Calculated properties

According to PBE, O6 Pb2 Ru1 Zr1 (I4/m, no. 87) has a calculated VBM–CBM gap of 0.0 eV.

In experiments on InN (P63mc), the band gap is 0.71 eV (10 K). According to r2SCANh, wurtzite InN has a calculated VBM–CBM gap of 0.7 eV.

According to HSE06@PBE, Mo1 Se1 Te1 (R3m, no. 160) (+2% biaxial strain in the (0001) plane, other dimensions held) has a calculated VBM–CBM gap of 0.9 eV.

According to PBE, Bi1 Na1 Y1 (I4/mmm, no. 139) (-3% biaxial strain in the (001) plane) has a calculated VBM–CBM gap of 0.0 eV.

When Sr2TiO4 (I4/mmm) is measured, the band gap is 3.52 eV (powder, 295 K, diffuse reflectance). According to HSE03, Ruddlesden-Popper Sr2TiO4 (I4/mmm, no. 139) has a calculated VBM–CBM gap of 3.2 eV.

Experimentally, Ga0.5In0.5P (phase not stated) has a band gap of 1.83 eV (p-type). According to optB88-vdW, CuAu-ordered Ga0.5In0.5P (P-4m2, no. 115) has a calculated VBM–CBM gap of 0.6 eV.

At the HSE06@PBE level, ZnCdTe2 (R3m) shows a calculated VBM–CBM gap of 1.4 eV.

According to LDA, Co1 Si1 V1 (F-43m, no. 216) has a calculated VBM–CBM gap of 0.5 eV.

According to PBE+D3(BJ), Re1 S4 W1 (P-3m1, no. 164) has a calculated VBM–CBM gap of 0.0 eV.

Experimentally, GaAs (F-43m) has a band gap of 1.42 eV (zincblende, 300 K, spectroscopic ellipsometry). According to rSCAN, zinc-blende GaAs has a calculated VBM–CBM gap of 0.9 eV.

According to r2SCAN, a sheet of ZnSn3O4 (on the lattice of CdSn3O4) has a calculated VBM–CBM gap of 2.8 eV.

At the HSE06@PBE level, Ge1 Mg4 O8 Sn1 (P3m1, no. 156) shows a calculated VBM–CBM gap of 4.4 eV.